Computed values

Al3 Ga1 O4 [P1] (uniaxial strain ∥ [001]: +1.2%) was studied in HSE12, where its computed min. direct gap equals 4.000 eV.
Mg4 Pb1 Se1 Te4 [I4/mmm] (at 6 GPa) was studied in DFT-HSE06, where its computed min. direct gap equals 1.297 eV.
Within DFT-HSE06, wurtzite CdS (at 1.5 GPa) is found to have a computed min. direct gap of 2.045 eV. As measured, CdS (P63mc) at ambient pressure has a band gap of 2.42 eV (bulk).
Au1 Cs1 O2 [C2/m] was studied in DFT-PBEsol, where its computed min. direct gap equals 1.254 eV.
Within SCAN0, Cd1 S2 Te3 Zn4 [R3m] (+1.6% (10-10) biaxial strain) is found to have a computed min. direct gap of 2.010 eV.
Hf1 O4 Sn1 [Cmmm] (at 9 GPa) was studied in DFT (LDA), where its computed min. direct gap equals 2.544 eV.
Within PBEsol+D3(BJ), AgInTe2 [I-42d] is found to have a computed min. direct gap of 0.165 eV. Experiment gives it a smallest direct gap of 1.12 eV (300 K, absorption).
Within DFT (LDA), 2H-MoTe2 [P63/mmc] (+2% uniaxial strain along [11-20]) is found to have a computed min. direct gap of 0.922 eV. Experiment gives unstrained MoTe2 (P63/mmc) a smallest direct gap of 1.06 eV (spectroscopic ellipsometry).